| formula | symmetry | functional | result | experiment |
|---|---|---|---|---|
| As2 Mo1 | C2/m | revPBE | calculated band gap 0.00 eV | band gap 0 eV (a metal, no gap) |
| Cl4 Zr1 | P2/c | PBE+D3(BJ) | lattice constant a 6.326 Å; lattice constant b 7.407 Å; lattice constant c 6.208 Å; density 2.808 g/cm³; mean distance to the nearest neighbour 2.395 Å; β of the conventional cell 108.7 ° | a = 6.361, b = 7.407, c = 6.256 Å (X-ray diffraction, on the paper's own axes), density 2.803 g/cm³ (monoclinic, 288 K) |
| Pb1 S1 Sn1 Te1 | R3m | GLLB-SC | hole mass (harmonic mean over directions) 0.149 m_e | - |
| Mo1 Nb1 S4 | Cm | r²SCAN | density of states within about 0.2 eV of the Fermi level 0.451 states/eV per atom | - |